DFT results

## MoAl$_3$C$_4$ (space group R-3m), constrained to the Ti$_3$MoC$_4$ lattice
DFT-PBEsol results
bulk modulus K: 204 GPa

## Ni$_2$CuMg$_5$O$_8$ (space group P4/mmm)
DFT-PBEsol results
remark: doubtful
bulk modulus K: 173 GPa

## Au$_2$NiPd$_3$ (space group P4/mmm), constrained to the Pd$_3$NiCu$_2$ lattice
DFT-r2SCAN results
bulk modulus K: 354 GPa

## PdTi$_6$Se$_2$ (space group P-62m)
DFT-HSE06 results
bulk modulus K: 148 GPa

## AgAu$_2$Sb (space group P4/mmm)
DFT-HSE06 results
bulk modulus K: 104 GPa

## Sn$_3$Ru$_2$La$_9$ (space group P-3m1)
PET-OMat-S (machine-learned potential) results
bulk modulus K: 38 GPa

## Al$_2$Cu$_3$La (space group P6/mmm)
DFT-HSE06 results
bulk modulus K: 88 GPa

## CoInSb (space group F-43m)
SevenNet-0 (machine-learned potential) results
bulk modulus K: 104 GPa

## PtCo$_2$PdGe$_2$ (space group P3m1)
PET-OMat-S (machine-learned potential) results
bulk modulus K: 135 GPa

## GaY$_2$MgO (space group P4/mmm)
DFT-PBEsol results
bulk modulus K: 86 GPa

## C$_{14}$H$_4$I$_6$N$_4$ (space group P-1)
PET-MAD-S 1.6+D3(BJ) (machine-learned potential) results
bulk modulus K: 10 GPa

## PdFeHf$_2$P$_2$ (space group P-4m2)
DFT-PBEsol results
bulk modulus K: 173 GPa

## rock-salt LaS (space group Fm-3m), on the lattice of ThS
MACE-MPA-0 (machine-learned potential) results
bulk modulus K: 114 GPa
experiment: unstrained LaS (Fm-3m): bulk modulus 89 GPa (powder, synchrotron X-ray diffraction in a diamond anvil cell)

## Ga$_4$AsSb$_3$ (space group I-42m)
DFT-r2SCAN results
bulk modulus K: 57 GPa

## Zr$_2$ScAs (space group Cmcm)
DFT-r2SCAN results
bulk modulus K: 101 GPa

## Cu$_7$Ru$_2$ (space group Immm)
DFT-r2SCAN results
bulk modulus K: 189 GPa

## Ag$_3$Al (space group Pm-3m)
PET-OMat-S (machine-learned potential) results
bulk modulus K: 94 GPa

## GdCaSeS (space group P4mm)
DFT-r2SCAN results
remark: not the ground state
bulk modulus K: 71 GPa

## TaU$_2$ (space group P6/mmm)
DFT-PBEsol results
bulk modulus K: 171 GPa

## Cd2Zn6S5Te3 (space group P3m1)
PET-MAD-S 1.6 (machine-learned potential) results
bulk modulus K: 57 GPa

## PbS2 (space group P42/nmc)
r²SCAN+D3(BJ) results
remark: doubtful: it relaxed to a cell whose proportions differ from the given one's by over 8%
bulk modulus K: 31 GPa

## MoCuO$_4$ (space group C2/c)
rVV10 results
bulk modulus K: 65 GPa
experiment: MoCuO4 (α, P-1): bulk modulus 62 GPa (third-order Birch-Murnaghan fit, B' = 5.1, high-pressure powder XRD)

## NiMoNb$_2$ (space group Fm-3m), constrained to the Nb$_2$MoRu lattice
PET-OMat-S (machine-learned potential) results
bulk modulus K: 160 GPa

## Y$_2$SiGe (space group Amm2)
DFT-r2SCAN results
bulk modulus K: 89 GPa